DFT results

Task: estimate the HSE06 result for tetragonal Hg<sub>3</sub>ZnSe<sub>4</sub> (I-42m).
Answer: calculated band gap 0.37 eV

Q: What does vdW-DF-C09 give for the monoclinic Zr<sub>6</sub>N<sub>5</sub> (110) surface (C2/m) (13.9 Å thick film)?
A: The calculated band gap is 0.00 eV.

Q: What does PBEsol give for monoclinic PdPt<sub>3</sub>Si<sub>8</sub> (C2/m)?
A: The calculated band gap is 0.00 eV.

Q: What does r2SCAN+D3(BJ) give for the (110) surface of Ti3RhZn2 (P4mm) (4.4 Å film)?
A: The calculated band gap is 0.00 eV.

Q: What does HSE06 give for the (100) surface of Sc2InN3 (P4/nmm) (6.4 Å film)?
A: The calculated band gap is 0.82 eV.

Q: What does HSE06 give for the tetragonal Ti<sub>6</sub>C<sub>2</sub>O (001) surface (P4<sub>2</sub>/mnm) (4.6 Å thick film)?
A: The calculated band gap is 0.00 eV.

Q: What does HSE06 give for the tetragonal IrSn<sub>4</sub> (100) surface (P4/nbm) (9.5 Å thick film)?
A: The calculated band gap is 0.00 eV.
Measurements on bulk IrSn4 (I41/acd) find a band gap of 0 eV (a metal, no gap).

Task: estimate the r2SCAN result for the (010) surface of Tl2PdClBr3 (Amm2) (15.2 Å film).
Answer: calculated band gap 1.18 eV

Task: estimate the DD-r2SCANH result for cubic PbIn<sub>2</sub>O<sub>4</sub> (Fd-3m).
Answer: calculated band gap 3.56 eV

Task: estimate the r2SCAN result for the tetragonal YPd<sub>2</sub>Si<sub>2</sub> (100) surface (I4/mmm) (6.1 Å thick film).
Answer: calculated band gap 0.00 eV
As measured, bulk YPd2Si2 (I4/mmm) has a band gap of 0 eV (a metal, no gap).

Q: What does r2SCAN+D3(BJ)-ATM+SOC give for orthorhombic V<sub>5</sub>Ge (Cmmm)?
A: The calculated band gap is 0.00 eV.

Q: What does HSE06 give for the (10-10) surface of Fe2Co2PtNi (P-3m1) (10.5 Å film)?
A: The calculated band gap is 0.00 eV.